crystal & symmetry & case & functional & theoretical E$_{gap}$ [eV] & experiment \\
\hline
iron trigallide (FeGa$_3$) & P4$_2$/mnm & - & DFT (LDA) & 0.36 & - \\
La3LuSe6 & Pnnm & on the r2SCAN+rVV10 structure & CAM-B3LYP & 3.66 & band gap = 1.26 eV (powder, diffuse reflectance) \\
hauerite (manganese disulfide) & - & - & DFT-r2SCAN & 1.07 & band gap = 2.0 eV (approximate value quoted from Zhou et al.) \\
fluorite CdF2 & Fm-3m & on the r2SCAN structure & G₀W₀@r2SCAN & 6.45 & band gap = 8.0 eV (approximate) \\